Computed values

Sc2Zr2FeRuCo2 (I4mm), -1.2% biaxial strain in the (001) plane
functional: DFT-PBEsol
remark: without LO-TO splitting
highest zone-center phonon: 305 cm-1

Bi₂O₂Se (I4/mmm), at 10 GPa
functional: DFT-r2SCAN
remark: without LO-TO splitting
highest zone-center phonon: 485 cm-1

CuCa (Cmcm)
functional: SevenNet-l3i5 (machine-learned potential)
remark: without LO-TO splitting
highest zone-center phonon: 187 cm-1

α-PbO2-type GeO₂
functional: r2SCAN+D3(BJ)
remark: without LO-TO splitting
highest zone-center phonon: 829 cm-1
experiment: GeO2 (rutile-type, P42/mnm): highest zone-centre phonon = 873 cm⁻¹ (300 K, micro-Raman spectroscopy)

Sr₂KO₆I (R3̄), -0.75% biaxial strain in the (11-20) plane
functional: DFT-PBEsol
remark: without LO-TO splitting
highest zone-center phonon: 697 cm-1

Mg₃PbSeTe₃ (Pmm2)
functional: DFT-r2SCAN
remark: without LO-TO splitting
highest zone-center phonon: 270 cm-1

BiBa (P6̄m2)
functional: DFT-r2SCAN
remark: without LO-TO splitting
highest zone-center phonon: 102 cm-1

AuAgSr₂O₄ (C2/m), +0.5% biaxial strain in the (100) plane
functional: PET-OMat-S (machine-learned potential)
remark: without LO-TO splitting
highest zone-center phonon: 534 cm-1

Ti2AlN (P63/mmc)
functional: DFT-r2SCAN
remark: without LO-TO splitting
highest zone-center phonon: 600 cm-1

In₂MgGeN₄ (I4̄2m), on the lattice of MgIn2SnN4
functional: DFT-r2SCAN
remark: without LO-TO splitting
highest zone-center phonon: 623 cm-1

AlNi₆Zr (P4/mmm), at 16 GPa
functional: MACE-MPA-0 (machine-learned potential)
remark: without LO-TO splitting
highest zone-center phonon: 353 cm-1

Ga₂Pb₃O₆ (I4/mmm)
functional: DFT (LDA)
remark: without LO-TO splitting
highest zone-center phonon: 587 cm-1

Pd₃S₂ (R32)
functional: DFT-HSE06
remark: without LO-TO splitting
highest zone-center phonon: 276 cm-1

SrBO₃ (P1), on the lattice of BaBO3
functional: DFT-r2SCAN
remark: without LO-TO splitting
highest zone-center phonon: 1407 cm-1

Ga₄Ta₃HfSb₄ (I4mm)
functional: DFT-PBEsol
remark: without LO-TO splitting
highest zone-center phonon: 234 cm-1

Cd3ZnSTe3 (P3m1)
functional: DFT-PBEsol
remark: without LO-TO splitting
highest zone-center phonon: 269 cm-1

NiIrBa₂O₆ (Fm3̄m), +3% biaxial strain in the (001) plane, other dimensions held
functional: DFT-PBEsol
remark: without LO-TO splitting
highest zone-center phonon: 632 cm-1

Ba3Ti2S7 (I4/mmm)
functional: PET-OMAD-S (machine-learned potential)
remark: without LO-TO splitting
highest zone-center phonon: 329 cm-1

Si₅C (P6̄m2), -3% uniaxial strain along [1-100], other dimensions held
functional: PET-OMAD-S (machine-learned potential)
remark: without LO-TO splitting
highest zone-center phonon: 734 cm-1

Nb₃TiB₄ (Cm)
functional: DFT-r2SCAN
remark: without LO-TO splitting
highest zone-center phonon: 658 cm-1

F (C2/m), at 4.5 GPa
functional: r2SCAN+D3(BJ)
remark: without LO-TO splitting
highest zone-center phonon: 1033 cm-1

SrZnC2O6 (R-3), +0.75% biaxial strain in the (10-10) plane
functional: DFT-PBEsol
remark: without LO-TO splitting
highest zone-center phonon: 1402 cm-1

MnCuAs (P4/nmm), -3% biaxial strain in the (001) plane
functional: DFT-r2SCAN
remark: not the ground state; doubtful: it relaxed to a cell whose proportions differ from the given one's by over 8%; without LO-TO splitting
highest zone-center phonon: 211 cm-1

IrKS₂ (P3̄m1)
functional: DFT-PBEsol
remark: without LO-TO splitting
highest zone-center phonon: 345 cm-1

FeInCaF₆ (P312)
functional: DFT-r2SCAN
remark: without LO-TO splitting
highest zone-center phonon: 478 cm-1

Zn₄ScSr (Pmmm)
functional: PET-OMat-S (machine-learned potential)
remark: without LO-TO splitting
highest zone-center phonon: 205 cm-1

ZnBaSi (P6̄m2)
functional: DFT-HSE06
remark: without LO-TO splitting
highest zone-center phonon: 260 cm-1

PrSeF (P4/nmm), on the lattice of PrSF
functional: DFT-PBEsol
remark: without LO-TO splitting
highest zone-center phonon: 319 cm-1

PdTa₂ (P4/nmm), +1.5% shear strain between [001] and [100]
functional: EAM (force field)
remark: without LO-TO splitting
highest zone-center phonon: 163 cm-1

MgTlSb (P4/nmm)
functional: PET-OMAD-S (machine-learned potential)
remark: without LO-TO splitting
highest zone-center phonon: 225 cm-1

cubic InP (F4̄3m), +1% biaxial strain in the (110) plane
functional: GFN1-xTB (tight binding)
remark: without LO-TO splitting
highest zone-center phonon: 328 cm-1
experiment: unstrained InP (zincblende, F-43m): highest zone-centre phonon = 308.2 cm⁻¹ (4.2 K, quoted from earlier work)

CsCl-type RhIn (Pm-3m), -2% biaxial strain in the (001) plane
functional: DFT-PBEsol
remark: without LO-TO splitting
highest zone-center phonon: 185 cm-1